Calculated properties

tantalum disulfide (TaS2), two-dimensional structure, cell parameters taken from TaSe2
functional: GGA-PBEsol
average nearest-neighbor distance ⟨dNN⟩: 2.479 Å
thickness t measured between outermost atomic centres: 2.976 Å
mean distance between the sulfur site and the 3 closest atoms: 2.479 Å

cubic perovskite YAlO3 (Pm-3m), at 2.5 GPa
functional: GGA-PBEsol
directionally averaged hole effective mass (harmonic mean): 0.729 m₀

InGaAl2N4 (P-42m), +0.8% uniaxial strain along [001]
functional: GGA-PBEsol
mean transverse normal strain: -0.287 %

AlGaInN3 (P3m1, No. 156)
functional: GGA-PBEsol
E_form: -0.63 eV/atom

HfYNO2 (Pmma, No. 51)
functional: r²SCAN
directionally averaged hole effective mass (harmonic mean): 0.514 m₀

rutile germanium dioxide (P42/mnm, No. 136), (001) biaxial strain, ε = +0.8%
functional: GGA-PBE
volume per atom: 9.9 Å^3/atom
observed: unstrained GeO2 (P42/mnm): volume = 9.23 Å³/atom (diffraction)

YScAl2N4 (Cm)
functional: GGA-PBEsol
remark: doubtful: it includes the strain energy of another functional's geometry
E_form: -1.47 eV/atom

Ga2AlInO6 (R3)
functional: HSE06@PBE
calculated band gap: 4.32 eV

NbW3O8 (Cmmm)
functional: r²SCAN
remark: doubtful: it includes the strain energy of another functional's geometry
E_form: -2.20 eV/atom

Sn2Fe3Ni3 (P-6m2, No. 187)
functional: MACE-MPA-0 (machine-learned potential)
remark: without LO-TO splitting
ω_max(Γ): 219 cm-1

RhPtCu6 (P-6m2), +2% biaxial strain in the (10-10) plane
functional: GGA-PBE
volume per atom: 13.1 Å^3/atom

Ti2ZrPb3O9 (Pmm2, No. 25), +2% biaxial strain parallel to (001), zero out-of-plane strain
functional: HSE
calculated direct band gap: 3.644 eV

MnP-type nickel monosilicide (Pnma, No. 62), (001) biaxial strain, ε = +2.4%
functional: GGA-PBEsol
DOS within ~0.2 eV of EF: 0.261 states/eV per atom

AlGaIn2O6 (R3, No. 146), (0001) biaxial strain, ε = +0.8%
functional: MACE-MPA-0 (machine-learned potential)
E_strain: 1.655 meV per atom
average in-plane stress (σxx + σyy)/2 (tensile > 0): 2.935 GPa

PF4Br (P4/nmm)
functional: GGA-PBE
average electron effective mass: 0.58 m₀

sphalerite-type cadmium telluride
functional: HSE
calculated band gap: 1.45 eV
observed: band gap = 1.44 eV (cubic, direct)

Ge3Si11 (Imm2, No. 44), -1.5% axial strain in the [100] direction
functional: SevenNet-0 (machine-learned potential)
volume per atom: 20.9 Å^3/atom

hcp zinc, +1% axial strain in the [0001] direction
functional: PET-OMat-S (machine-learned potential)
volume per atom: 15.1 Å^3/atom
observed: unstrained Zn (P63/mmc): volume = 15.21 Å³/atom (diffraction)

zinc tin nitride (ZnSnN2) (Pca21, No. 29)
functional: PET-OMat-S (machine-learned potential)
total energy with respect to the Pna21-ordered phase: 70.01 meV per atom

SnSi5Ge6 (Cm, No. 8), -0.5% axial strain in the [010] direction
functional: GGA-PBEsol
d_max from Si to its first coordination shell: 2.441 Å
mean transverse normal strain: 0.105 %

Ag5FeGe2O8 (C2)
functional: PBE+U
net spin moment: 0.31 μB per atom

bcc tungsten
functional: GGA-PBEsol
K0: 324 GPa
observed: bulk modulus = 311 GPa (293 K)

HfTi3O8 (C2/m), +1.2% biaxial strain in the (001) plane
functional: HSE
calculated band gap: 3.35 eV

MoReO6 (P21/m, No. 11)
functional: GGA-PBE
mean distance between the rhenium site and the 5 closest atoms: 1.874 Å